1. Ta3Si3C5 [Cm], (001) in-plane biaxial strain of +3%: PBEsol density of states within about 0.4 eV of the Fermi level 0.226 states/eV per atom, energy relative to the unstrained cell 30.11 meV/atom, mean in-plane stress, positive in tension 14.33 GPa
2. ordered NbS1.5Te0.5 [Pmn21]: PBE+D3(BJ) (remark: without LO-TO splitting) top optical phonon 388 cm-1
3. RbYCdN2 [P222]: PBE (remark: doubtful: it includes the strain energy of another functional's geometry) energy relative to the P-4m2 order 111.0 meV/atom
4. half-Heusler ScNiBi: PBEsol density 8.855 g/cm³, mean distance to the nearest neighbour 2.670 Å, lattice constant a 6.167 Å, mean distance from the Bi site to its 4 nearest neighbours 2.670 Å; vs observed: a = 6.182 Å (powder XRD)
5. BiSb [P63mc]: PBE+D4 volume 40.4 Å³/atom
6. ordered Si0.375Ge0.625 [P-43m], (001) in-plane biaxial strain of -0.5%: PBE density 4.148 g/cm³, mean distance to the nearest neighbour 2.436 Å, shortest distance from Si to its first shell of neighbours 2.431 Å, longest distance from Si to its first shell of neighbours 2.431 Å, strain normal to the (001) plane 0.343 %
7. In4Ga4SSe7 [P3m1]: PBE+D3(BJ) energy of formation -0.51 eV/atom
8. L12 MnPd3 [Pm-3m]: PET-OMat-S (machine-learned potential) volume 15.1 Å³/atom; vs observed: MnPd3 (I4/mmm): volume 14.83 Å³/atom (diffraction)
9. B2 AlPd [Pm-3m]: SCAN bulk modulus 178 GPa
10. InGaSeTe [P4/mmm]: PET-OMAD-S (machine-learned potential) volume 25.0 Å³/atom
11. MoNi2 [I4/mmm]: PBE theoretical band gap 0.00 eV
12. wurtzite InP, uniaxial ε_[1-100] = +1.6%, ε_⊥ = 0: HSE06@PBE theoretical smallest direct gap 1.299 eV; vs observed: InP (P63mc): band gap 1.42 eV (nanostructure, 300 K, photoluminescence)
13. RuCo3 [R-3m], (0001) in-plane biaxial strain of -1%: PBE density of states within about 0.2 eV of the Fermi level 1.325 states/eV per atom, mean Fermi velocity 3.081 10⁵ m/s, spin polarisation near the Fermi level -34.30 %, largest spin moment on one atom 1.676 μB
14. RbOs2O6 [Fd-3m], (001) plane strained biaxially by +3%, remaining dimensions unchanged: PBEsol density of states within about 0.4 eV of the Fermi level 0.641 states/eV per atom, energy relative to the unstrained cell 24.28 meV/atom, mean in-plane stress, positive in tension 8.646 GPa
15. TeMoO6 [P21/m]: HSEsol theoretical band gap 0.00 eV
16. CaGa2As2 [P21/c]: PBE+D3(BJ) (remark: doubtful: it includes the strain energy of another functional's geometry) energy of formation -0.57 eV/atom